TiSe (P63/mmc): theory against experiment

Lattice constant a. Calculations give 3.358 Å with PBEsol. In the lab it is 3.56 Å (NiAs type (B8)).

Volume. Calculations give 17.59 Å³/atom with revPBE, 17.25 Å³/atom with PET-MAD-S 1.6 (machine-learned potential), 17.27 Å³/atom with PBE, 17.26 Å³/atom with SevenNet-l3i5 (machine-learned potential), 16.96 Å³/atom with r2SCAN+rVV10, 16.49 Å³/atom with HISS, 16.49 Å³/atom with PBEsol, 16.65 Å³/atom with HSE06, 17.09 Å³/atom with vdW-DF-C09, 16.15 Å³/atom with LDA, 17.15 Å³/atom with r²SCAN, 16.99 Å³/atom with optB86b-vdW, 17.28 Å³/atom with MACE-MPA-0 (machine-learned potential) and 15.79 Å³/atom with PBEsol+D3(BJ). Measurements give 17.06 Å³/atom (diffraction).

Lattice constant c. Calculations give 6.756 Å with PBEsol. Experiment gives 6.22 Å (NiAs type (B8)) and 6.232 Å (NiAs type).